{"formula": "InNbO4", "sg": "Pban, #50", "xc": "MACE-MPA-0+D3(BJ) (machine-learned potential)", "formation energy [eV per atom]": -2.30}
{"formula": "TiWCo6", "sg": "P-6m2", "xc": "r²SCAN", "remark": "doubtful: it includes the strain energy of another functional's geometry", "formation energy [eV per atom]": 0.01}
{"formula": "rock-salt GdAs", "xc": "PBEsol", "formation energy [eV per atom]": -1.56, "measured": "formation enthalpy = -74.4 kcal/mol, or -1.61 eV/atom (NaCl structure)"}
{"formula": "VMn2Al", "sg": "Pm-3m, #221", "xc": "PBE", "remark": "doubtful", "formation energy [eV per atom]": -0.30}
{"formula": "Ca2Si", "sg": "P6_3/mmc, #194", "xc": "MACE-MPA-0 (machine-learned potential)", "formation energy [eV per atom]": -0.42, "measured": "Ca2Si (Pnma): formation enthalpy = -168 kJ/mol (powder, 298 K, Knudsen effusion mass spectrometry and microbalance)"}
{"formula": "TiSi2O6", "sg": "C222, #21", "xc": "PBEsol", "formation energy [eV per atom]": -2.92}
{"formula": "AgLiZnS2", "sg": "I-4m2, #119", "xc": "PBEsol", "formation energy [eV per atom]": -0.47}
{"formula": "CoCuAl6", "sg": "P-6m2", "xc": "LDA", "formation energy [eV per atom]": -0.18}
{"formula": "SnSi2", "sg": "I4/mmm, #139", "xc": "SevenNet-0 (machine-learned potential)", "formation energy [eV per atom]": 0.31}
{"formula": "Hf3TiO8", "sg": "Pmm2, #25", "xc": "MACE-MPA-0 (machine-learned potential)", "formation energy [eV per atom]": -3.51}
{"formula": "Cr3RuAs4", "sg": "P2/m, #10", "xc": "r²SCAN", "remark": "doubtful: it includes the strain energy of another functional's geometry", "formation energy [eV per atom]": -0.31}
{"formula": "δ-Ni2Al3", "xc": "PBEsol", "formation energy [eV per atom]": -0.63, "measured": "formation enthalpy = -282.42 kJ/mol (298 K)"}
{"formula": "Sn2SeTe", "case": "sheet", "xc": "MACE-MPA-0 (machine-learned potential)", "formation energy [eV per atom]": -0.32}
{"formula": "spinel MgIn2O4", "sg": "Fd-3m", "xc": "PBEsol", "formation energy [eV per atom]": -1.97}
{"formula": "K2YAgBr6", "sg": "Fm-3m, #225", "xc": "PBEsol", "formation energy [eV per atom]": -1.62}
{"formula": "KScPb2O6", "sg": "Amm2, #38", "xc": "LDA", "formation energy [eV per atom]": -1.70}